Simulation summary

With GW (G₀W₀@PBEsol), we obtain for trigonal ordered MgS0.125Se0.875 [P3m1] (-4.5% biaxial strain in the (0001) plane) a theoretical smallest direct gap of 3.924 eV.
With HSE06+D3(BJ), we obtain for trigonal HfW2S8 [P-3m1] a theoretical smallest direct gap of 1.397 eV and a hole mass (harmonic mean over directions) of 0.689 m_e.
With hybrid DFT (HSE06), we obtain for RaO [Fm-3m] a theoretical smallest direct gap of 3.124 eV, a shear modulus (Hill average) of 32.90 GPa, a Young's modulus (Hill average) of 84.94 GPa, an elastic constant C11 of 113.1 GPa, an elastic constant C12 of 44.95 GPa and an elastic constant C44 of 32.14 GPa.
Calculations on InGa5Te3Se3 [Cm] with HSEsol yield a theoretical smallest direct gap of 1.594 eV.
Calculations on cubic KTaN2 [Fd-3m] with hybrid DFT (HSE06) yield a theoretical smallest direct gap of 2.377 eV. As measured, KTaN2 (Pbca) has a band gap of 2.5 eV (powder, diffuse reflectance).
With hybrid DFT (HSE06), we obtain for C6H28N6S6Sn2 [P-1] a theoretical smallest direct gap of 3.993 eV.
With HSE06+D3(BJ), we obtain for triclinic C6H14N4O4Te2 [P-1] a theoretical smallest direct gap of 2.694 eV.
With r2SCAN+D3(BJ), we obtain for rhombohedral KInBr3 [R3] (on the lattice of KInCl3) a theoretical smallest direct gap of 1.732 eV.
Calculations on cyclohexasulfur (S) (+1.5% biaxial strain in the (0001) plane) with DSH yield a theoretical smallest direct gap of 4.410 eV.
Calculations on tetragonal zircon BiVO4 [I4_1/amd] with DSH yield a theoretical smallest direct gap of 4.550 eV.
With DFT (r2SCAN), we obtain for WMoS4 [Amm2] a theoretical smallest direct gap of 1.776 eV. Experimentally, WMoS4 (alloy, P63/mmc) has a smallest direct gap of 1.92 eV (80 K, reflectance).
Calculations on orthorhombic Ga4NP2As [Pmm2] with mBEEF yield a theoretical smallest direct gap of 0.530 eV.
With DFT (r2SCAN), we obtain for tetragonal YbLa2O4I [P4/mmm] (+1% biaxial strain in the (001) plane) (remark: 4f levels left out) a theoretical smallest direct gap of 3.143 eV.
Calculations on rhombohedral In2Al5As6Sb [R3m] (+1.5% uniaxial strain along [1-100], other dimensions held) with hybrid DFT (HSE06) yield a theoretical smallest direct gap of 0.293 eV.
With B1WC, we obtain for tetragonal Cu2CdGeTe4 [I-4] a theoretical smallest direct gap of 0.541 eV.
Calculations on bromoform (CHBr3) [P6_3] with HSE06+D3 yield a theoretical smallest direct gap of 5.236 eV.